According to PBEsol+D3(BJ), GaAlSbAs (space group #24) (remark: doubtful: it includes the strain energy of another functional's geometry) has a GaAlAs2–GaAlSb2 mixing energy (P-4m2 endmembers as reference) of 12.70 meV/atom.
According to LDA, SiO2 (space group #9) has a V/N of 14.9 Å³/atom. Experimentally, SiO2 (Cc) has a volume of 14.74 Å³/atom (diffraction).
According to PBEsol, a neutral germanium monovacancy (site 2 of 2) in Ge3Si3N8 (space group #5) (28-atom cell) has an average displacement of first-nearest-neighbor atoms away from the defect site of -0.017 Å and a largest displacement of a host atom of 0.096 Å.
At the PBEsol level, ScAlN2 (space group #123) shows a unit-cell parameter a of 3.035 Å, a cell parameter along the c axis of 4.311 Å, a D_calc of 4.180 g/cm³, a nearest-neighbor distance averaged over all atoms of 2.146 Å and a minimum atomic pair distance r_min of 2.146 Å.